Q: What does PET-OMAD-S (machine-learned potential) give for TiMo2B6 (space group R-3m)?
A: The transverse speed of sound in a polycrystal is 5.164 km/s and the elastic Debye temperature is 831.6 K.

Task: estimate the GGA-PBEsol result for Mg2Si (space group Fm-3m) (-2.25% uniaxial strain along [110]).
Answer: transverse speed of sound in a polycrystal 4.699 km/s and elastic Debye temperature 561.9 K
Experiment gives unstrained Mg2Si (Fm-3m) a Debye temperature of 570 K (from elastic constants, resonant ultrasound).

Q: What does PET-OMAD-S (machine-learned potential) give for TaNb (space group Pm-3m)?
A: The transverse speed of sound in a polycrystal is 1.249 km/s and the elastic Debye temperature is 162.6 K.
In the lab, TaNb (alloy, Im-3m) shows a Debye temperature of 239 K (calorimetric, T³ term of normal-state heat capacity).

Q: What does LDA give for RbAg3Cl4 (space group Pm-3m)?
A: The transverse speed of sound in a polycrystal is 1.523 km/s and the elastic Debye temperature is 182.5 K.